[r²SCAN] Hf5NbC6 in P3_112, no. 151: volume per atom = 12.2 Å^3/atom
[HSE06+D3] LiMgInTe3 in C2221: volume per atom = 31.2 Å^3/atom
[r²SCAN+rVV10] Cu3SiTe4 in I-42m, no. 121: volume per atom = 25.2 Å^3/atom
[r²SCAN] InPO4 in I41/a: volume per atom = 10.2 Å^3/atom [experiment: InPO4 (Cmcm): volume 11.75 Å³/atom (diffraction)]
[r²SCAN] Hf3Os4Sn in Im-3m, no. 229: volume per atom = 16.9 Å^3/atom
[r²SCAN] NbNiB in Cmcm, no. 63: volume per atom = 11.1 Å^3/atom [experiment: volume 11.41 Å³/atom (diffraction)]
[r²SCAN] Sc5AgHg2 in I4/mcm, no. 140: volume per atom = 21.8 Å^3/atom
[HSE] Fe2O3 in Cmc2_1, no. 36: volume per atom = 15.9 Å^3/atom [experiment: Fe2O3 (R-3c): volume 10.06 Å³/atom (diffraction)]
[r²SCAN+U] Ca6VMo5O24 in P-1: volume per atom = 12.9 Å^3/atom
[r²SCAN] Co2MnGe in Cmcm: volume per atom = 11.6 Å^3/atom
[r²SCAN] Ba4Lu3HO7I2 in P2_1, no. 4: volume per atom = 20.9 Å^3/atom
[r²SCAN+rVV10] Sr3Cu2Sn2P4 in R-3m, no. 166: volume per atom = 22.9 Å^3/atom
[r²SCAN+rVV10] Mo6AsTe6Br in R-3, no. 148: volume per atom = 25.0 Å^3/atom
[r²SCAN+rVV10] Li3InO3 in P1, no. 1: volume per atom = 9.7 Å^3/atom [experiment: Li3InO3 (P-3c1): volume 9.91 Å³/atom (diffraction)]
[r²SCAN] TiTaS in Pmm2, no. 25: volume per atom = 16.1 Å^3/atom
[r²SCAN+U] CuTcO4 in P3_121, no. 152: volume per atom = 16.5 Å^3/atom
[r²SCAN] MnAl2 in I4/mmm, no. 139, no spin: volume per atom = 12.9 Å^3/atom
[GGA-PBEsol] CaLaAlSi in Amm2, no. 38: volume per atom = 25.9 Å^3/atom
[r²SCAN] SrCa8N6 in C2/m, no. 12: volume per atom = 17.5 Å^3/atom
[r²SCAN] Li8Ti12B32Cl in R-3m, no. 166: volume per atom = 9.9 Å^3/atom
[r²SCANh] Rb31BaLaTi7O32 in P1: volume per atom = 21.8 Å^3/atom
[r²SCAN] AcNbO4 in I41/a: volume per atom = 15.3 Å^3/atom
[r²SCAN+rVV10] CuInSe2 in Cmmm, no. 65: volume per atom = 25.5 Å^3/atom [experiment: CuInSe2 (I-42d): volume 24.26 Å³/atom (diffraction)]
[HSE] Hf2Al4C5 in R-3m, no. 166: volume per atom = 11.8 Å^3/atom
[r²SCAN] IrTa3Sb12O32 in P1, no. 1: volume per atom = 13.2 Å^3/atom
[GGA-PBEsol] K6SrSi4O12 in C2/m: volume per atom = 16.3 Å^3/atom
[r²SCAN] ScReN3 in R3c, no. 161, no spin: volume per atom = 11.3 Å^3/atom
[r²SCAN] LiSiB6 in Cmce: volume per atom = 8.8 Å^3/atom
[r²SCAN] LiAc2I3 in I4/mmm: volume per atom = 38.0 Å^3/atom
[r²SCAN+rVV10] Bi13Te12Se4Cl8 in R-3m, no. 166: volume per atom = 32.7 Å^3/atom
[r²SCAN] In8Ga6AlMoF32 in C2/m, no. 12: volume per atom = 15.8 Å^3/atom
[r²SCAN+rVV10] calcite-type InBO3: volume per atom = 10.4 Å^3/atom [experiment: volume 10.36 Å³/atom (296 K, diffraction)]